Simulation summary

Sb4NI (#156) | SevenNet-l3i5 (machine-learned potential) (remark: doubtful: it includes the strain energy of another functional's geometry) | formation energy 0.3 eV/atom
TiMoN2 (#187), P-6m2-type order, 6% pairs of dissimilar atoms | PBE | formation energy -1.0 eV/atom
K14Mn2O9 (#147) | PBE+U | volume 21 Å³/atom
In2Ga3AlSb6 (Cm) | PBEsol | mean distance from the Sb site to its 4 nearest neighbours 2.712 Å
cubic perovskite SrNbO3 (Pm-3m) | PBE | density 5.664 g/cm³ | mean distance to the nearest neighbour 2.199 Å | lattice constant a 4.061 Å | mean distance from the Nb site to its 6 nearest neighbours 2.031 Å [experimental value: a = 4.02 Å (cubic perovskite)]
AgCuCd (Imma) | PBEsol | density of states within about 0.2 eV of the Fermi level 0.345 states/eV per atom
TiCu (R-3m) | SevenNet-l3i5 (machine-learned potential) | volume 15 Å³/atom [experimental value: TiCu (P4/mmm): volume 14.08 Å³/atom (diffraction)]
Pd6GeSi2 (#174), biaxially strained by +1.5% in the (0001) plane | PBE | volume 15 Å³/atom
CoAuSi4 (#166), +1.6% (10-10) biaxial strain, out-of-plane dimension fixed | vdW-DF | density of states within about 0.2 eV of the Fermi level 0.360 states/eV per atom
ScLaBiFeO6 (#146), biaxially strained by +1.6% in the (0001) plane | PBEsol | lattice constant a 5.747 Å | lattice constant c 13.60 Å | density 6.975 g/cm³ | mean distance to the nearest neighbour 2.088 Å | shortest distance from O to its first shell of neighbours 1.954 Å | longest distance from O to its first shell of neighbours 2.396 Å
Ti3VO6 (#146), uniaxially strained by +1.5% along [11-20] | PBEsol (remark: doubtful) | density of states within about 0.2 eV of the Fermi level 0.273 states/eV per atom
SiGe5N8 (Pm) | HSE06@PBE | computed band gap 4.1 eV
TaW3Mo2 (#38) | r²SCAN | longest distance from W to its first shell of neighbours 3.211 Å
Sr2Bi2O5 (#14) | SCAN (remark: doubtful: it includes the strain energy of another functional's geometry) | formation energy -2.1 eV/atom
SiSn (#160) | MACE-MPA-0 (machine-learned potential) | volume 27 Å³/atom
parkerite-type Pd3Bi2Se2, biaxially strained by +1% in the (100) plane | PET-OMat-S (machine-learned potential) | volume 23 Å³/atom
MgNd (#123), biaxially strained by +1% in the (001) plane | PBEsol (remark: doubtful: the cell may not be fully relaxed) | lattice constant c 3.915 Å | density 4.781 g/cm³ | mean distance to the nearest neighbour 3.363 Å | shortest distance from Mg to its first shell of neighbours 3.363 Å | longest distance from Mg to its first shell of neighbours 3.363 Å | strain normal to the (001) plane -0.092 %
ScCuS2 (#156), uniaxially strained by -1.6% along [0001] | PBEsol | lattice constant a 3.719 Å | lattice constant c 5.822 Å | density 4.111 g/cm³ | mean distance to the nearest neighbour 2.316 Å | shortest distance from S to its first shell of neighbours 2.234 Å | longest distance from S to its first shell of neighbours 2.522 Å [experimental value: unstrained ScCuS2 (trigonal, P3m1): a = 3.733, c = 6.098 Å (single crystal)]
Cu2AlGaO4 (#162) | MACE-MPA-0 (machine-learned potential) | shear modulus (Hill average) 62.28 GPa | Young's modulus (Hill average) 163.8 GPa | highest zone-centre vibration of the computed cell 707.4 cm⁻¹ | energy relative to the P-3m1 order 0.449 meV/atom
GeSiO4 (#9), biaxially strained by +0.8% in the (001) plane | PBE | lattice constant a 5.159 Å | lattice constant b 8.951 Å | lattice constant c 8.491 Å | density 2.792 g/cm³ | shortest distance from O to its first shell of neighbours 1.636 Å | strain normal to the (001) plane -0.221 %
Ba2ZnWO6 (barium zinc tungstate) (#225), uniaxially strained by +1.2% along [110] | PBEsol | energy relative to the unstrained cell 0.899 meV/atom | uniaxial stress, positive in tension 1.966 GPa
Y3InC (#221), +2.4% (110) biaxial strain, out-of-plane dimension fixed | r²SCAN | mean distance to the nearest neighbour 2.693 Å | shortest distance from In to its first shell of neighbours 3.478 Å | longest distance from In to its first shell of neighbours 3.562 Å
Zr2N2S (P63/mmc), +3% uniaxial strain along [1-100], other dimensions held | LDA | lowest optical phonon at the zone centre (negative if imaginary) 68.00 cm⁻¹ | mean electronic relative permittivity 9.750 | long-wavelength refractive index (mean over directions) 3.123
ReMoO6 (#123), biaxially strained by +1% in the (001) plane | PET-MAD-S 1.6 (machine-learned potential) | energy relative to the unstrained cell 5.083 meV/atom | mean in-plane stress, positive in tension 5.935 GPa